{"formula": "Tl3VO4", "sg": "Pmc2_1", "case": "spin-paired calculation", "xc": "r2SCAN", "calculated direct band gap [eV]": 2.95}
{"formula": "Li2BeF4", "sg": "Pmn2_1", "measured": "Li2BeF4 (R-3): volume 10.82 Å³/atom (diffraction)", "xc": "r2SCAN", "mean atomic volume [Å3/atom]": 10.2}
{"formula": "RuReCl6", "sg": "R3", "xc": "r²SCAN+rVV10", "total magnetic moment per atom [μ_B/atom]": 0.00}
{"formula": "HfNi2Pt", "sg": "P4/mmm", "xc": "r2SCAN", "density ρ [g/cm3]": 14.73, "cohesive energy [eV/atom]": 6.08, "density of states at the Fermi level [per eV per atom]": 0.18}
{"formula": "BaRh2P4", "sg": "I4/mmm", "xc": "r2SCAN", "total magnetic moment per atom [μ_B/atom]": 0.00}
{"formula": "EuBi2", "sg": "Cmcm", "xc": "r2SCAN", "formation energy [eV/atom]": -0.73}
{"formula": "CoICl", "sg": "Cc", "xc": "r2SCAN", "total magnetic moment per atom [μ_B/atom]": 0.00}
{"formula": "MgS4", "sg": "C2", "xc": "DD-RSH-CAM", "calculated band gap [eV]": 3.70}
{"formula": "Zr6FeSb2", "sg": "P-62m", "case": "spin-paired calculation", "xc": "r2SCAN", "bulk modulus [GPa]": 120}
{"formula": "TlAgTe", "sg": "R-3m", "measured": "TlAgTe (Pnma): volume 27.63 Å³/atom (diffraction)", "xc": "r²SCAN+rVV10", "mean atomic volume [Å3/atom]": 29.4}
{"formula": "TiFeGe", "sg": "P-62m", "xc": "r2SCAN", "density ρ [g/cm3]": 6.93, "cohesive energy [eV/atom]": 4.91, "density of states at the Fermi level [per eV per atom]": 0.51}
{"formula": "cubic BaPtAs", "xc": "r2SCAN", "density ρ [g/cm3]": 8.75, "cohesive energy [eV/atom]": 4.69, "density of states at the Fermi level [per eV per atom]": 0.28}